Computed values

TiVCl6 [C2/m], Ni substituting for V, 1 in 4 by HSE03 => theoretical widest gap near the Fermi level 1.193 eV, theoretical gap between filled and empty levels 1.193 eV, net spin moment of the cell 1 μB, largest spin moment on one atom 2.311 μB
ordered Cd0.375Zn0.625Se [No. 25], neutral H in an interstitial position, 32-atom cell by DFT-HSE06 (remark: doubtful) => theoretical widest gap near the Fermi level 0.374 eV, net spin moment of the cell 0.500 μB, largest spin moment on one atom 0.263 μB
ordered Sc0.25In0.375Ga0.375N [No. 8] by AM05 => theoretical widest gap near the Fermi level 1.239 eV, theoretical gap between filled and empty levels 1.239 eV
ScSb3S6 [No. 11] by rVV10 => theoretical widest gap near the Fermi level 0.656 eV, theoretical gap between filled and empty levels 0.656 eV
MgZnGa2Al2O8 [Imm2], neutral H interstitial, 28-atom cell by DFT-r2SCAN => theoretical widest gap near the Fermi level 1.542 eV, theoretical gap between filled and empty levels 1.542 eV
TeS [No. 19], Bi at the Te position (site 2 of 2), 1 in 16 by HSE06+D3(BJ) => theoretical widest gap near the Fermi level 1.095 eV, theoretical gap between filled and empty levels 0.000 eV
Zn7S5Te2 [No. 8] by DFT-HSE06 => theoretical widest gap near the Fermi level 1.923 eV, theoretical gap between filled and empty levels 1.923 eV
ordered HfS0.5Se1.5, two-dimensional crystal by HSE12 => theoretical widest gap near the Fermi level 1.764 eV, theoretical gap between filled and empty levels 1.764 eV
ZnBaCl4 [No. 60], neutral Cl-site vacancy (site 1 of 2), 24-atom cell by HSE12 => theoretical widest gap near the Fermi level 3.201 eV, theoretical gap between filled and empty levels 1.909 eV, net spin moment of the cell 1 μB, largest spin moment on one atom 0.226 μB
Al5GaAs6 [No. 3] by DFT-r2SCAN => theoretical widest gap near the Fermi level 1.803 eV, theoretical gap between filled and empty levels 1.803 eV
B-type scandium oxide, La at the Sc position (site 3 of 3), 1 in 12 by DFT-HSE06 => theoretical widest gap near the Fermi level 5.335 eV, theoretical gap between filled and empty levels 5.335 eV [experiment: undoped Sc2O3 (Ia-3): band gap = 6.0 eV (approximate)]
hexagonal GaYO3 [No. 185], Hf at the Y position (site 1 of 2), 1 in 6 by DFT-PBEsol => theoretical widest gap near the Fermi level 2.932 eV, theoretical gap between filled and empty levels 0.000 eV
β′-molybdenum trioxide by BEEF-vdW => theoretical widest gap near the Fermi level 1.694 eV, theoretical gap between filled and empty levels 1.694 eV [experiment: MoO3 (orthorhombic, Pnma): band gap = 3.03 eV (powder, UV-vis diffuse reflectance)]
Zn2AcPN4 [No. 121] by DFT-PBEsol => theoretical widest gap near the Fermi level 1.464 eV, theoretical gap between filled and empty levels 1.464 eV
rutile tin dioxide, Lu at the Sn position, 1 in 8 by rev-vdW-DF2 (remark: doubtful: the moment doesn't fit the electron count, so bands are partly filled on this k-mesh) => theoretical widest gap near the Fermi level 1.396 eV, theoretical gap between filled and empty levels 0.000 eV [experiment: undoped SnO2 (rutile, P42/mnm): band gap = 3.6 eV (direct, low temperature)]
K4RhO5 [I4], neutral Cu interstitial, 30-atom cell by DFT-r2SCAN => theoretical widest gap near the Fermi level 0.309 eV, theoretical gap between filled and empty levels 0.046 eV
InCaCl3 [No. 63], Pb at the In position, 1 in 6 by DFT-r2SCAN => theoretical widest gap near the Fermi level 1.982 eV, theoretical gap between filled and empty levels 0.952 eV
HgZn2Se2Te [P3m1], neutral Zn vacancy (next to 1 Se and 3 Te), 24-atom cell by DFT-HSE06 => theoretical widest gap near the Fermi level 0.818 eV, theoretical gap between filled and empty levels 0.000 eV
Ca2SnO4 [Pbam] by B3PW91 => theoretical widest gap near the Fermi level 4.812 eV, theoretical gap between filled and empty levels 4.812 eV [experiment: band gap = 5.05 eV]
MgRb2CsBr5 [No. 71], neutral Br-site vacancy (next to 2 Mg), 36-atom cell by DD-PBE0 => theoretical widest gap near the Fermi level 3.920 eV, theoretical gap between filled and empty levels 2.171 eV, net spin moment of the cell 1 μB, largest spin moment on one atom 0.035 μB
ordered Ga0.5Al0.5P0.25As0.75 [No. 8], neutral As-site vacancy (site 4 of 4), 32-atom cell by DFT-r2SCAN (remark: doubtful) => theoretical widest gap near the Fermi level 0.567 eV
Zn5HgTe6 [No. 146], As at the Te position (site 2 of 4), 1 in 12 by DFT-HSE06 => theoretical widest gap near the Fermi level 1.603 eV, theoretical gap between filled and empty levels 0.000 eV
ordered Hg0.5Zn0.5Se [No. 122], In at the Zn position, 1 in 8 by DFT-HSE06 => theoretical widest gap near the Fermi level 0.755 eV, theoretical gap between filled and empty levels 0.000 eV
ordered SnS0.75SeTe0.25 [No. 160] by DFT-HSE06 => theoretical widest gap near the Fermi level 0.641 eV, theoretical gap between filled and empty levels 0.641 eV
RuLiF6 [No. 149], neutral interstitial F, 24-atom cell by DFT-r2SCAN => theoretical widest gap near the Fermi level 1.074 eV, theoretical gap between filled and empty levels 1.074 eV
ordered W0.25Mo0.75S0.25Te1.75 [No. 1] by DD-r2SCANH => theoretical widest gap near the Fermi level 1.005 eV, theoretical gap between filled and empty levels 1.005 eV
nickel metasilicate [No. 15], neutral O-site vacancy (site 1 of 3), 40-atom cell by DFT-HSE06 (remark: doubtful: the run may have ended in a false, metastable or unconverged electronic or spin state) => theoretical widest gap near the Fermi level 2.786 eV, theoretical gap between filled and empty levels 2.786 eV, net spin moment of the cell 14 μB
barium bismuthate [No. 146] by DFT (LDA) => theoretical widest gap near the Fermi level 1.823 eV, theoretical gap between filled and empty levels 1.823 eV
NiGaAlO4 [Imma], Sn substituting for Ga, 1 in 4 by r2SCAN+rVV10 (remark: not the ground state; doubtful: the moment doesn't fit the electron count, so bands are partly filled on this k-mesh) => theoretical widest gap near the Fermi level 0.902 eV, theoretical gap between filled and empty levels 0.000 eV
ordered W0.25Mo0.75S0.5Te1.5 [No. 44], Br at the Te position (next to 3 Mo), 1 in 12 by mBEEF => theoretical widest gap near the Fermi level 0.390 eV, theoretical gap between filled and empty levels 0.000 eV
Cs2TiP2 [Ibam], Nb substituting for Ti, 1 in 6 by DFT-HSE06 => theoretical widest gap near the Fermi level 0.501 eV, theoretical gap between filled and empty levels 0.501 eV, net spin moment of the cell 1 μB, largest spin moment on one atom 0.324 μB
ordered Mg0.5Cd0.5S [No. 115] by DSH => theoretical widest gap near the Fermi level 3.873 eV, theoretical gap between filled and empty levels 3.873 eV